GGA-PBEsol run on cubic GeTe finished: volume = 25.7 Å³ per atom [experiment: volume 26.81 Å³/atom (diffraction)]
PET-OMAD-S (machine-learned potential) run on lead zinc telluride PbZnTe₂ (R3̄m) finished: volume = 27.5 Å³ per atom
GGA-PBE run on Ge₂SbAuTe₅ (P3m1), -1% biaxial strain in the (0001) plane finished: volume = 27.9 Å³ per atom
DFT-LDA run on Mn₂P₂O₇ (P2₁/c), +1.6% biaxial strain in the (001) plane (remark: not the ground state) finished: volume = 11.0 Å³ per atom [experiment: unstrained Mn2P2O7 (C2/m): volume 11.45 Å³/atom (diffraction)]
GFN1-xTB (tight binding) run on In₅PAs₄ (R3m) finished: volume = 27.8 Å³ per atom
MACE-MPA-0+D3(BJ) (machine-learned potential) run on MgCd₂SeTe₂ (Cm), +3% uniaxial strain along [010] finished: volume = 32.3 Å³ per atom
PET-OMat-S (machine-learned potential) run on titanium vanadium oxide Ti₃VO₈ (Cm), +1% biaxial strain in the (001) plane finished: volume = 12.3 Å³ per atom
GGA-PBE run on Ga₂NP (R3m) finished: volume = 16.1 Å³ per atom